Simulation summary

With LDA, we obtain for InGaScAlO6 (Cm, no. 8) a theoretical band gap of 2.65 eV. With LDA (VWN), we obtain for CdCl2 (R-3m, no. 166) a theoretical band gap of 3.14 eV. When it is measured, the band gap is 6.4 eV (single crystal, near-normal-incidence reflectance). Calculations on a sheet of BiSb3Se4Te2 (Pm) (1 layer) with HSE06@PBE yield a theoretical band gap of 1.35 eV. With PBE+D3(BJ), we obtain for LiNbO3-type MgSiO3 a theoretical band gap of 5.59 eV. Experiment gives MgSiO3 (enstatite, Pbca) a band gap of 8.8 eV (300 K, normal-incidence specular reflectance). Calculations on a Pb3STe2(10-10) slab (P-3m1, no. 164) (film 3.9 angstroms in thickness) with HSE03 yield a theoretical band gap of 0.29 eV. With HSE06, we obtain for WSSe (P-3m1, no. 164) a theoretical band gap of 1.24 eV. In experiments on WSSe (P3m1), the optical gap is 1.89 eV (film, 1 layer, 4 K, reflectance contrast and photoluminescence). Calculations on a sheet of HfZrSe4 with HSE06 yield a theoretical band gap of 1.07 eV. With r2SCAN, we obtain for GeO2 (I4_1/amd, no. 141) a theoretical band gap of 3.04 eV. In the lab, GeO2 (rutile, P42/mnm) shows an optical gap of 5.35 eV (direct-allowed transition). With PBE+D3, we obtain for Pb3SnGe2P6 (P31m) a theoretical band gap of 0.39 eV. With HSE06, we obtain for In3Ga3AsP5 (Cm) a theoretical band gap of 1.32 eV. With PBEsol, we obtain for vacancy-ordered double perovskite Cs2TeCl6 a theoretical band gap of 2.58 eV. In the lab, it shows an optical gap of 3.15 eV (powder, 300 K, UV-vis absorption). With LDA, we obtain for an AuAg3(0001) slab (P6_3/mmc, no. 194) (film 4.7 angstroms in thickness) a theoretical band gap of 0.00 eV. With WC, we obtain for a GeSiO4(010) slab (Cmmm, no. 65) (film 6.1 angstroms in thickness) a theoretical band gap of 2.63 eV. Calculations on a sheet of Hf4PtS8TeSe with HSE06 yield a theoretical band gap of 0.72 eV. Calculations on SnHf2GeO8 (P2, no. 3) with r2SCAN+rVV10 yield a theoretical band gap of 3.69 eV. Calculations on a freestanding sheet of Ge4SSe3 (Pmc2_1, no. 26) (1-layer slab) with LDA yield a theoretical band gap of 0.88 eV. Measurements on GeS0.25Se0.75 (alloy, Pnma) find a band gap of 1.27 eV (nanostructure, diffuse reflectance).